formula	space group	system	theory	remark	result	observed
Ru₃Co₂Cu	#6	uniaxial [010] strain of -3%, laterally clamped	PBE	-	net spin moment 0.40 μB/atom	-
InGaAl₂O₆	#8	(010) plane strained biaxially by -0.75%	PBE0@PBE	-	calculated E_g 5.31 eV	-
AlSi₂NbO₈	#119	-	PBEsol	-	m_e* 1.39 mₑ	-
AuInO₃	#15	-	PBE	-	unit-cell parameter a 4.104 angstrom; b-axis length 10.92 angstrom; c-axis length 6.679 angstrom; calculated density 8.370 g/cm3; angle between the a and c axes of the conventional cell 107.5 degrees; smallest first-neighbour distance of indium 2.173 angstrom	-
WTi₃Si₄	#25	pressure: 8 GPa	LAK	-	V/N 14.3 Å³ per atom	-
La₂NiTi₃O₁₀	#119	(110) plane strained biaxially by -1.5%	SevenNet-0 (machine-learned potential)	-	energy difference ΔE with respect to the unstrained lattice 3.564 meV per atom; mean biaxial stress (tension positive) -3.072 GPa	-
WTi₂SnS₈	#12	-	vdW-DF-cx	-	DOS within ~0.4 eV of E_F 0.386 states/eV per atom	-
LaGa₂	#191	(0001) plane strained biaxially by +0.75%	PBEsol	-	V/N 23.5 Å³ per atom	unstrained LaGa2 (P6/mmm): volume = 23.71 Å³/atom (diffraction)
AlB₇As₈	#25	-	optB88-vdW	-	m_h* (harmonic average over directions) 0.417 mₑ	-
B2 ScPt	#221	-	PBE	-	DOS within ~0.2 eV of E_F 0.595 states/eV per atom; Fermi-surface average of v_F 7.505 10⁵ m/s	-
VAsBr	#65	pressure: 2 GPa	MACE-MPA-0 (machine-learned potential)	doubtful: it relaxed to a cell whose proportions differ from the given one's by over 8%	V/N 22.3 Å³ per atom	-
ReSb₄	#2	-	PET-OMat-S (machine-learned potential)	-	V/N 27.1 Å³ per atom	-